Computed values

Formula; Space group; Case; Functional; Remark; Result; measured
hexagonal LiO; P6_3/mmc, hexagonal; -0.5% axial strain in the [11-20] direction; HSE06 hybrid DFT; -; calculated energy band gap 4.22 eV; unstrained LiO (P63/mmc): optical gap = 3.0 eV (powder, 295 K, UV/Vis diffuse reflectance)
La3ZrO; Pm-3m, cubic; -; GGA-PBEsol; -; "average DOS within approximately ±0.2 eV of the Fermi level 1.018 states/eV per atom; Hill shear modulus 32.55 GPa; Young's modulus E in the Hill approximation 84.38 GPa; C11 106.5 GPa; C12 50.24 GPa; C44 35.89 GPa"; -
Ba3Sc4O9; R-3, rhombohedral; -; r²SCAN+D3(BJ)-ATM; -; calculated energy band gap 4.10 eV; -
CoNiZn2; P4/mmm, tetragonal; -; r2SCAN meta-GGA; -; ΔH_f -0.12 eV per atom; -
AgHg2GaTe4; I-42m, tetragonal; -2.4% biaxial strain parallel to (001); GGA-PBEsol; -; "E(ε) − E(0) 5.226 meV atom⁻¹; half-trace of the in-plane stress tensor (compression negative) -1.120 GPa"; -
Mg2AgAlTe4; I-42m, tetragonal; -; DFT-LDA; -; ΔH_f -0.55 eV per atom; -
TiTa4; R-3m; -3.6% biaxial strain in the (0001) plane, other dimensions held; GGA-PBEsol; without LO-TO splitting; highest phonon wavenumber at q = 0 (without LO–TO splitting) 218 1/cm; -
Fe2NiSn; F-43m, cubic; -; RPA@PBEsol; doubtful: it includes the strain energy of another functional's geometry; ΔH_f -0.08 eV per atom; -
hexagonal graphite (C); -; +2% axial strain in the [1-100] direction; DFT-LDA; -; lowest optical-branch frequency at the BZ center (negative for an imaginary mode) 44.81 1/cm; -
Ti10CdIn; C2/m, monoclinic; uniaxially strained by -3% along [100], zero transverse strain; PET-OMAD-S (machine-learned potential); "doubtful: it relaxed to a cell whose proportions differ from the given one's by over 8%; without LO-TO splitting"; highest phonon wavenumber at q = 0 (without LO–TO splitting) 279 1/cm; -
InGe2Te3; P-3m1, trigonal; -; PET-MAD-S 1.6 (machine-learned potential); without LO-TO splitting; highest phonon wavenumber at q = 0 (without LO–TO splitting) 154 1/cm; -
NbZr2; P6/mmm, hexagonal; -; r2SCAN meta-GGA; without LO-TO splitting; highest phonon wavenumber at q = 0 (without LO–TO splitting) 169 1/cm; -
hexagonal Mg3BN3; -; pressure: 4 GPa; SOGGA; -; calculated smallest direct gap 1.263 eV; -
Ta3Al5; Cmmm, orthorhombic; -; GAM; -; incompressibility 159 GPa; -
HfCoV2Ge2; I4mm; -; HSE06 hybrid DFT; -; average DOS within approximately ±0.4 eV of the Fermi level 0.506 states/eV per atom; -
MoV2; I4_1/amd, tetragonal; -; HISS; -; calculated energy band gap 0.00 eV; -